When S_O (4-fold site) in LaMoO4 [C2/c, No. 15] (1/16 substitution) is calculated with DFT-PBEsol, the density of states within about 0.4 eV of the Fermi level is 0.369 states/eV per atom, the spin polarisation near the Fermi level is 38.84 %, the net spin moment of the cell is 3.984 μB and the largest spin moment on one atom is 0.582 μB. We ran AM05 on L12 Fe3Ge and found that its density of states within about 0.4 eV of the Fermi level is 0.970 states/eV per atom, its spin polarisation near the Fermi level is -56.52 % and its largest spin moment on one atom is 2.103 μB. Experiment gives it an ordered moment of 2.2 μB (for Fe, magnetization and Mossbauer spectroscopy). We ran hybrid DFT (HSE06) on HfZrNi2GaSb [Fdd2, No. 43] and found that its density is 9.065 g/cm³, its mean distance to the nearest neighbour is 2.546 Å, its lattice constant a is 8.433 Å, its lattice constant b is 8.438 Å, its lattice constant c is 11.91 Å and its mean distance from Zr to its 10 nearest neighbours is 2.826 Å. We ran hybrid DFT (HSE06) on RbNaPb2As2(11-20) [P3m1, No. 156] (8.5 Å thick film) and found that its computed band gap is 0.7 eV. We ran DFT (r2SCAN) on neutral Ru_i in Y8Ru [P-62m, No. 189] (27-atom supercell) and found that its largest shift of a host atom is 0.535 Å. We ran DFT-PBEsol on a neutral H interstitial in Mg2Ag3In [Cmmm] (36-atom cell) and found that its density of states within about 0.4 eV of the Fermi level is 0.214 states/eV per atom. When HfAgZn [P-6m2, No. 187] is calculated with DFT-PBEsol, the density of states within about 0.2 eV of the Fermi level is 0.552 states/eV per atom and the mean Fermi velocity is 5.088 10⁵ m/s. We ran PET-OMat-S (machine-learned potential) on SnSi3CGe3(11-20) [R3m, No. 160] (9.6 Å thick film) and found that its surface energy is 1.1 J/m2. When an Er-on-In substitution in trigonal InSiTe$_3$ [#162] (substituted fraction x = 1/6) is calculated with rVV10, the lattice constant a is 7.236 Å, the lattice constant c is 7.179 Å, the mean distance from the doped site to its 6 nearest neighbours is 3.121 Å and the change in volume per atom is 0.699 %. When L12-ordered Fe3Pt(311) (5.5 Å thick film) is calculated with DFT-PBEsol, the density of states within about 0.2 eV of the Fermi level is 1.117 states/eV per atom, the spin polarisation near the Fermi level is -64.41 % and the largest spin moment on one atom is 2.970 μB. When Pb2CdSTe2(11-20) [P-3m1, No. 164] (8.7 Å thick film) is calculated with DFT-PBEsol, the ionization energy is 4.8 eV. When Zn substituting for In in InGa3N2Sb2 [C2] (1 in 4) is calculated with DFT-PBEsol, the density of states within about 0.4 eV of the Fermi level is 0.214 states/eV per atom.